Calculated properties

Task: estimate the PBEsol result for an isolated sheet of BrIn₂Sb.
Answer: electron affinity 3.53 eV

Experimentally, FePt (P4/mmm) has an ordered moment of 2.8 μB (for Fe, by neutron diffraction, on a bulk sample).
Q: What does r2SCAN give for L10 FePt (under biaxial strain of -0.8% in the (001) plane)?
A: The electronic DOS in a window of about ±0.2 eV centered on the Fermi energy is 0.592 states/eV per atom, the avg. Fermi velocity v_F is 5.613 10⁵ m/s, the spin polarization near the Fermi level is -51.40 %, the maximum local spin moment is 3.218 Bohr magnetons, the elastic strain energy is 1.922 meV/atom and the average of the two in-plane principal stresses (tension taken as positive) is -2.898 GPa.

When Fe3Pt (Pm-3m) is measured, the ordered moment is 2.7 μB (for Fe).
Q: What does PBE give for L12 Fe₃Pt (Pm3̄m)?
A: The electronic DOS in a window of about ±0.2 eV centered on the Fermi energy is 1.036 states/eV per atom, the avg. Fermi velocity v_F is 2.954 10⁵ m/s, the spin polarization near the Fermi level is -72.47 % and the maximum local spin moment is 2.739 Bohr magnetons.

When unstrained O2Ti (anatase, I41/amd) is measured, the smallest direct gap is 3.5 eV.
Task: estimate the HSE06 result for anatase O₂Ti (-3% biaxial strain parallel to (110), zero out-of-plane strain).
Answer: calculated min. direct gap 3.978 eV

Task: estimate the PBE result for ScCdInO₄ (scandium cadmium indium oxide) (Imma) ([100] axis strained uniaxially by +3%) (remark: doubtful).
Answer: reciprocal of the direction-averaged inverse hole effective mass 2.038 m_e

Task: estimate the HSE06@PBE result for an isolated sheet of SSeSn (uniaxially strained by +2.4% along a shortest lattice vector).
Answer: calculated bandgap 1.54 eV

Task: estimate the r2SCAN result for a sheet of WMoO6 (-1.2% uniaxial strain along a shortest lattice vector) (remark: doubtful).
Answer: electron affinity 6.91 eV

Task: estimate the PBEsol result for BeCdSSe (R3m).
Answer: density ρ 4.692 g/cm^3, mean nearest-neighbor separation 2.283 Å, lattice parameter along the a axis 3.810 Å, c-axis length 19.63 Å and mean distance between the beryllium site and the 4 closest atoms 2.254 Å

Task: estimate the PBE result for the Co-Pt-Al compound CoPtAl₂ (P4/mmm).
Answer: electronic DOS in a window of about ±0.2 eV centered on the Fermi energy 0.347 states/eV per atom, avg. Fermi velocity v_F 6.434 10⁵ m/s, spin polarization near the Fermi level 20.51 % and maximum local spin moment 0.795 Bohr magnetons

Q: What does LDA give for TiZn₂ Laves phase (remark: doubtful)?
A: The electronic DOS in a window of about ±0.4 eV centered on the Fermi energy is 1.098 states/eV per atom.

Task: estimate the PBE+D3(BJ) result for MoSSe₃V (P3m1) (under 2 GPa).
Answer: V/N 18.1 Å³/atom

Task: estimate the MACE-MPA-0 (machine-learned potential) result for CaNiO2 (R-3m).
Answer: bulk modulus K 146 GPa

Task: estimate the LDA result for NaFe₂As₂ (sodium iron arsenide) (I4/mmm).
Answer: electronic DOS in a window of about ±0.2 eV centered on the Fermi energy 0.787 states/eV per atom, spin polarization near the Fermi level -28.76 % and maximum local spin moment 1.602 Bohr magnetons

Q: What does PBE give for Y3Sc2GaN6 (P3m1) (+1.6% biaxial strain in the (11-20) plane)?
A: The calculated bandgap is 0.34 eV.

Task: estimate the SCAN result for beta-AuTi₃ (under biaxial strain of +1.6% in the (001) plane).
Answer: electronic DOS in a window of about ±0.2 eV centered on the Fermi energy 0.904 states/eV per atom, elastic strain energy 6.887 meV/atom and average of the two in-plane principal stresses (tension taken as positive) 4.933 GPa

Task: estimate the PBE result for an isolated sheet of Sb₂Te₃.
Answer: calculated bandgap 0.69 eV

Q: What does PBE give for the Ba-Pt-Cd compound BaPtCd (P6̄m2) (remark: without LO-TO splitting)?
A: The top zone-centre optical mode is 142 1/cm.

Task: estimate the PBEsol result for Ni2SeO (P4/mmm).
Answer: V/N 12.1 Å³/atom

Q: What does LDA give for NiGe (nickel germanide) (P6₃/mmc)?
A: The electronic DOS in a window of about ±0.2 eV centered on the Fermi energy is 0.450 states/eV per atom, the avg. Fermi velocity v_F is 7.386 10⁵ m/s and the ΔE (vs. Pnma phase) is 32.51 meV/atom.

Q: What does PBE give for the Pd-Cu-Pb compound Pd₂CuPb (P6̄m2) (under 4 GPa)?
A: The electronic DOS in a window of about ±0.2 eV centered on the Fermi energy is 0.558 states/eV per atom.

As measured, Au2P3 (C2/m) has a volume of 18.77 Å³/atom (diffraction).
Task: estimate the PBEsol result for Au₂P₃ (gold phosphide) (C2/m).
Answer: V/N 18.6 Å³/atom

Task: estimate the PBE result for NbSe₂ (niobium selenide) (I4₁/a).
Answer: electronic DOS in a window of about ±0.4 eV centered on the Fermi energy 0.465 states/eV per atom

Task: estimate the PBE result for ordered Hf₀.₂₅Ti₀.₇₅Si₀.₇₅Ge₀.₂₅ (Pm) ([001] axis strained uniaxially by +2%).
Answer: maximum distance from Si to its first-shell neighbors 2.881 Å and mean transverse strain ε_trans -0.556 %

Q: What does HSE06 give for an isolated sheet of BiSSbTe₂?
A: The calculated bandgap is 1.17 eV.

Experimentally, unstrained FRb (Fm-3m) has a volume of 22.43 Å³/atom (diffraction).
Q: What does RPBE+D3 give for B1 FRb (under biaxial strain of -3% in the (110) plane)?
A: The V/N is 24.6 Å³/atom.

Q: What does revPBE+D3(BJ) give for AlB3N3As (P3m1) (at 2 GPa)?
A: The electronic DOS in a window of about ±0.2 eV centered on the Fermi energy is 0.210 states/eV per atom.

Q: What does PBEsol give for YAlSe₃ (yttrium aluminum selenide) (P6₃/mmc)?
A: The lattice parameter along the a axis is 4.264 Å, the c-axis length is 15.96 Å, the density ρ is 4.663 g/cm^3 and the mean nearest-neighbor separation is 2.574 Å.

Experiment gives BN (hexagonal (layered), P63/mmc) a smallest direct gap of 6.42 eV (film, 300 K, photocurrent excitation spectroscopy).
Q: What does PBE give for w-BN (P63mc)?
A: The calculated min. direct gap is 8.227 eV.

Q: What does MACE-MPA-0 (machine-learned potential) give for MnNiAs (manganese nickel arsenide) (Pmm2) (remark: without LO-TO splitting)?
A: The top zone-centre optical mode is 254 1/cm.

Task: estimate the PET-OMat-S (machine-learned potential) result for the Ni-Cu compound Ni₃Cu₄ (C2/m) ([010] axis strained uniaxially by +1%).
Answer: elastic strain energy 0.609 meV/atom and longitudinal stress in uniaxial tension (+) or compression (−) 1.666 GPa

Task: estimate the PBE result for L10 GaTi (P4/mmm) ([001] axis strained uniaxially by -1.2%).
Answer: electronic DOS in a window of about ±0.2 eV centered on the Fermi energy 0.732 states/eV per atom, avg. Fermi velocity v_F 4.158 10⁵ m/s, elastic strain energy 1.157 meV/atom and longitudinal stress in uniaxial tension (+) or compression (−) -1.475 GPa

Q: What does LDA give for monoclinic InGaO3 (C2/m) (remark: doubtful: it includes the strain energy of another functional's geometry)?
A: The ΔE_f is -1.92 eV/atom.